Simulation summary

orthorhombic CuFeTeO$_{5}$F (space group No. 33); r2SCAN+U; mass per unit volume: 5.86 g cm⁻³; signed distance to the hull of all other phases (positive above): 16 meV per atom
tetragonal CaCd$_{4}$O$_{5}$ (space group No. 87); HSE; theoretical band gap: 1.63 eV
orthorhombic BiNbO$_{4}$ (space group No. 36); SCAN; mass per unit volume: 7.09 g cm⁻³; vs experiment: BiNbO4 (phase not stated): density = 7.297 g/cm³ (from XRD lattice parameters)
monoclinic CaSeO$_{4}$ (space group No. 15); r²SCAN; formation energy: -1.50 eV atom⁻¹; vs experiment: CaSeO4 (phase not stated): formation enthalpy = -1120 kJ/mol
monoclinic BiGaZrO$_{5}$ (space group No. 14); r2SCAN+rVV10; mass per unit volume: 7.37 g cm⁻³; signed distance to the hull of all other phases (positive above): 44 meV per atom; E$_{coh}$ per atom: 5.71 eV atom⁻¹
triclinic K$_{2}$NaMg$_{4}$Ga$_{4}$NH$_{2}$O$_{2}$F$_{24}$ (space group No. 1); r²SCAN; mass per unit volume: 3.00 g cm⁻³; E$_{coh}$ per atom: 4.33 eV atom⁻¹
monoclinic Ca$_{2}$La$_{6}$YNi$_{3}$N$_{9}$ (space group No. 12); r²SCAN; B$_{0}$: 118 GPa
triclinic AgNbSiS$_{4}$ (space group No. 2); r2SCAN+rVV10; mass per unit volume: 4.06 g cm⁻³; signed distance to the hull of all other phases (positive above): 44 meV per atom; E$_{coh}$ per atom: 4.69 eV atom⁻¹; density of states at the Fermi energy: 0.23 per eV per atom
tetragonal Fe$_{2}$Ti$_{3}$N$_{3}$ (space group No. 139), u: 4.6, double counting: following, bands: r2scan, kelvin: 600; r2SCAN+DMFT at 600 K with U = 4.6 eV; magnetic-ion contribution to the states at the poorer edge of the DMFT gap (0 if there is no gap or a wide band sets it): 0.00 %
tetragonal Zr$_{2}$IrPd$_{5}$ (space group No. 123); r²SCAN; B$_{0}$: 201 GPa
tetragonal Ca$_{2}$NiN$_{2}$ (space group No. 139); r²SCAN; modulus of elasticity in shear: 54 GPa; Young's modulus (Y): 135 GPa
triclinic Cu$_{4}$SnTe$_{4}$ (space group No. 1); r2SCAN+rVV10; formation energy: -0.09 eV atom⁻¹
hexagonal Zr$_{2}$WN$_{4}$ (space group No. 176); HSE; theoretical band gap: 0.53 eV
WFe3P2 (space group Pmn21), (111) surface; r²SCAN; γ$_{surf}$: 1.89 J/m^2
tetragonal CuCl$_{2}$ (space group No. 88); r²SCAN; volume per atom: 22.0 A^3/atom; vs experiment: CuCl2 (C2/m): volume = 21.92 Å³/atom (diffraction)
tetragonal MoGa$_{2}$B (space group No. 129); r²SCAN; formation energy: 0.04 eV atom⁻¹